Computed values

With MACE-MPA-0 (machine-learned potential), we obtain for MgCuO2 (No. 40) a cell volume per atom of 12.6 Å³ per atom.
Calculations on HfZr3O8 (C2/m) with SevenNet-0 (machine-learned potential) yield a cell volume per atom of 11.3 Å³ per atom.
Calculations on FeAl2O4 spinel with MACE-MPA-0 (machine-learned potential) yield a cell volume per atom of 10.1 Å³ per atom. Experimentally, it has a volume of 9.69 Å³/atom (diffraction).
With PBE, we obtain for TaNbTiN3 (No. 187) (uniaxial [11-20] strain of +2%) a cell volume per atom of 10.5 Å³ per atom.
Calculations on wurtzite CdS (P63mc) with PBEsol yield a cell volume per atom of 24.9 Å³ per atom. Experimentally, CdS (P63mc) has a volume of 25.12 Å³/atom (diffraction).
Calculations on ReMoO6 (Cmmm) (+1.5% biaxial strain in the (100) plane) with PET-MAD-S 1.6 (machine-learned potential) yield a cell volume per atom of 15.0 Å³ per atom.
With rev-vdW-DF2, we obtain for NiCoN2Cl2 (No. 38) (remark: not the ground state) a cell volume per atom of 13.9 Å³ per atom.
Calculations on NaMgAs (P4/nmm) (+2.4% biaxial strain in the (001) plane) with SevenNet-0+D3(BJ) (machine-learned potential) yield a cell volume per atom of 22.5 Å³ per atom. In the lab, unstrained NaMgAs (P4/nmm) shows a volume of 23.18 Å³/atom (diffraction).
With PBEsol, we obtain for ordered Ge0.125Si0.875C (No. 6) a cell volume per atom of 10.5 Å³ per atom.
With PBE, we obtain for LiZnP (No. 216) a cell volume per atom of 15.8 Å³ per atom. Experimentally, it has a volume of 16.08 Å³/atom (diffraction).
With PET-OMat-S (machine-learned potential), we obtain for TaNbCrC3 (No. 44) a cell volume per atom of 10.7 Å³ per atom.
Calculations on TiSn2S5Se (No. 156) (uniaxial [0001] strain of +2.25%) with LDA yield a cell volume per atom of 21.5 Å³ per atom.
Calculations on ordered Mg0.5Zn0.5O (No. 156) (uniaxial [1-100] strain of -1%) with PBE yield a cell volume per atom of 12.2 Å³ per atom.
With PBE, we obtain for Ge2N2O (Cmc21) a cell volume per atom of 14.3 Å³ per atom. In experiments on Ge2N2O (Cmc21), the volume is 13.68 Å³/atom (diffraction).
With PBE, we obtain for Ti2V3MoN6 (No. 156) (under 10 GPa) a cell volume per atom of 9.0 Å³ per atom.
With PBEsol, we obtain for ordered Ca0.5Sr0.5O (No. 123) a cell volume per atom of 17.3 Å³ per atom.
Calculations on ScY2AlO6 (Cm) with PBE yield a cell volume per atom of 14.2 Å³ per atom.
Calculations on Si2CGe (R3m) (+1.5% biaxial strain in the (0001) plane) with GFN1-xTB (tight binding) yield a cell volume per atom of 18.0 Å³ per atom.
Calculations on ordered Sr0.5Ca0.5RuO3 (No. 121) with r2SCAN yield a cell volume per atom of 11.8 Å³ per atom.
With PBEsol, we obtain for ordered AlP0.5As0.5 (No. 160) a cell volume per atom of 21.7 Å³ per atom.
Calculations on NaSb (No. 14) with PET-MAD-S 1.6+D3(BJ) (machine-learned potential) yield a cell volume per atom of 28.4 Å³ per atom. In experiments on NaSb (P21/c), the volume is 29.80 Å³/atom (diffraction).
Calculations on BiTe (No. 166) with PBE+D3(BJ) yield a cell volume per atom of 32.0 Å³ per atom. When BiTe (P-3m1) is measured, the volume is 33.89 Å³/atom (diffraction).
Calculations on In2B2P3As (No. 25) (-0.75% (100) biaxial strain) with PET-OMat-S (machine-learned potential) yield a cell volume per atom of 18.6 Å³ per atom.
With PBE, we obtain for ordered InP0.25As0.5Sb0.25 (No. 38) a cell volume per atom of 30.5 Å³ per atom.